Calculated properties

Ni3Rh (Pmmn) / PBEsol / lowest optical phonon at the zone centre (negative if imaginary): 127.9 cm⁻¹
Rb2O4ICl (C2/m) / MACE-MPA-0 (machine-learned potential) / volume: 22.9 Å³ per atom
Al3Pd2La (P6/mmm), In dopant on an Al site, 11.1% In / BLYP / density of states within about 0.4 eV of the Fermi level: 0.480 states/eV per atom
Al6Ga12O2N13As3 (Cm), close pair / HSE06 (remark: doubtful: it includes the strain energy of another functional's geometry) / interaction energy of the pair (negative for attraction): -1.596 eV
calcium magnesium silicide (P4/nmm) / PBEsol / volume: 22.8 Å³ per atom; vs experimental value: CaMgSi (Pnma): volume 22.93 Å³/atom (296 K, diffraction)
(100)-oriented CoFe7 surface (I4/mmm), 9.9 Å film / r2SCAN / calculated band gap: 0.00 eV
Sn4AuAg11 (Pm), close pair / r2SCAN / interaction energy of the pair (negative for attraction): 0.047 eV
Cu4LaP3 (P4/mmm) / r2SCAN / lattice constant a: 3.874 Å / lattice constant c: 8.419 Å